DFT results

Formula  Space group  Case  Theory  Remark  Result  experiment
KRhSeS  C2/m, monoclinic  -  DD-PBE0  -  calculated band gap Eg 1.63 eV  -
PbAt2  R-3m, rhombohedral  sheet, 2-layer-thick film  DFT-PBEsol  -  calculated direct gap Eg,dir 1.877 eV  -
Ti2Ni (100)  I4/mcm, tetragonal  11.9 Å thick film  DFT-r2SCAN  -  E_vac − EF 3.28 eV  -
RbBrF6  R-3m, rhombohedral  -  DFT (LDA)  doubtful: it includes the strain energy of another functional's geometry  heat of formation -1.80 eV per atom  -
CsAg2Br3  Cmcm, orthorhombic  -  DFT-PBEsol  -  heat of formation -0.92 eV per atom  -
KTaO3  R-3  (11-20) surface, 10.9 Å film  DFT-PBEsol  -  calculated direct gap Eg,dir 4.494 eV  bulk KTaO3 (Pm-3m): smallest direct gap = 4.15 eV (295 K, spectroscopic ellipsometry)
Fe3Pt4Ni4  Immm, orthorhombic  -  DFT-r2SCAN  -  DOS near EF (about ±0.4 eV) 0.752 states/eV per atom; spin polarization near EF -58.24 %; largest local magnetic moment (spin contribution) 3.311 Bohr magnetons  -
Rh4PtGa5  P4/mmm  -  DFT-PBEsol  -  V/N 13.7 Å3/atom  -
La2PdAu3Ge4  P4mm, tetragonal  Pt_Au center (5-fold site), sublattice concentration 1/12  WC  -  DOS near EF (about ±0.4 eV) 0.391 states/eV per atom  -
Ca2Mg4Zn  -  (0001) film, about 15 Å thick (on the ordered crystal's own axes)  MS0  -  DOS near EF (about ±0.2 eV) 0.665 states/eV per atom  -
TiRh2Al3  P4/mmm, tetragonal  -  PET-OMAD-S (machine-learned potential)  -  C44 108.5 GPa; Poisson's ratio νH in the Hill approximation 0.262; longitudinal wave velocity of the polycrystalline aggregate 6.357 km/s; transverse sound velocity vt of the polycrystalline aggregate 3.612 km/s; elastic Debye temperature θD 495.1 K  -
Mg5Rh4In (110)  P4/mmm, tetragonal  6.6 Å thick film  DFT-HSE06  -  E_vac − EF 4.27 eV  -
Sc5PdGa4 (110)  P4/mmm, tetragonal  9.4 Å thick film  BEEF-vdW  -  E_vac − EF 3.94 eV  -
At2Br  C2, monoclinic  sheet, 3-layer-thick film  rev-vdW-DF2  -  electron affinity 5.20 eV  -
Ca2C3  Pnnm, orthorhombic  -  PET-MAD-S 1.6 (machine-learned potential)  -  heat of formation -0.30 eV per atom  -
Hf3PdNiAuAl3  P3, trigonal  neutral Au_Al center, 27-atom cell, μi = μi(pure element)  DFT-HSE06  doubtful: it includes the strain energy of another functional's geometry  formation energy 0.46 eV  -
C15 NbCr2  Fd-3m, cubic  Ir_Cr center, sublattice concentration 1/16  DFT-HSE06  -  DOS near EF (about ±0.4 eV) 0.782 states/eV per atom  -
ScRuCoP2 (100)  I-4m2, tetragonal  7.6 Å thick film  MACE-MPA-0 (machine-learned potential)  -  surface formation energy 1.60 J m⁻²  -
NbW2MoS8  Imm2, orthorhombic  neutral Mo_W center, 24-atom cell, μi = μi(pure element)  HSE06+D3(BJ)  doubtful: it includes the strain energy of another functional's geometry  formation energy -0.18 eV  -
Zr3Zn2O (001)  P4_132, cubic  7.2 Å thick film  optPBE-vdW  doubtful: it includes the strain energy of another functional's geometry  surface formation energy 1.76 J m⁻²  -
ZrVB4  P6/mmm, hexagonal  Hf_Zr center, sublattice concentration 1/4  HISS  -  DOS near EF (about ±0.4 eV) 0.245 states/eV per atom  -
ScZr3Sn2  P-4m2, tetragonal  Si_Sn center, sublattice concentration 1/8  DFT-HSE06  -  DOS near EF (about ±0.4 eV) 0.634 states/eV per atom  -
Mg6ZnGa  C2/m, monoclinic  neutral C_i center, 32-atom supercell  DFT-PBEsol  -  DOS near EF (about ±0.4 eV) 0.381 states/eV per atom  -
Mg2FeO4  I4_1/amd, tetragonal  Co_Mg center, sublattice concentration 1/8  N12-SX  -  total spin moment per cell 17 Bohr magnetons; largest local magnetic moment (spin contribution) 3.597 Bohr magnetons  -
TaPtTe5  Cmcm  neutral H interstitial, 42-atom cell  HSE06+D3(BJ)  -  DOS near EF (about ±0.4 eV) 0.202 states/eV per atom  -
Co2NiCu (11-20)  R3m, rhombohedral  7.4 Å thick film  EAM (force field)  -  surface formation energy 2.07 J m⁻²  -
Nb2TiVO8 (100)  Imm2, orthorhombic  10.0 Å thick film  DFT-PBEsol  doubtful: a label or description may not fit the structure that was computed  E_vac − EF 4.73 eV  -
Lu2TlF7  Cmmm, orthorhombic  -  r2SCAN+SOC  -  CBM effective mass 1.33 m0  -
RuCoCu2 (110)  P4/mmm, tetragonal  7.1 Å thick film  DFT-HSE06  doubtful: it includes the strain energy of another functional's geometry  surface formation energy 1.63 J m⁻²  -
CsRbMg2Sb2  P4mm, tetragonal  neutral V_Mg center, 24-atom cell, μi = μi(pure element)  DFT-PBEsol  doubtful  formation energy 2.53 eV  -
IrIn2  I4/mcm, tetragonal  -  r2SCAN+rVV10  -  V/N 19.8 Å3/atom  -
CdBe3Te4  I-42m, tetragonal  -  DFT-PBEsol  -  C44 37.91 GPa; Poisson's ratio νH in the Hill approximation 0.267; longitudinal wave velocity of the polycrystalline aggregate 4.176 km/s; transverse sound velocity vt of the polycrystalline aggregate 2.355 km/s; elastic Debye temperature θD 267.6 K  -